Benchmark for Er2Mo3O10(SeO3)2·H2O (P21/m)

Volume
- calculated, r²SCAN: 12.87 Å³/atom
- measured: 12.89 Å³/atom (293 K, diffraction)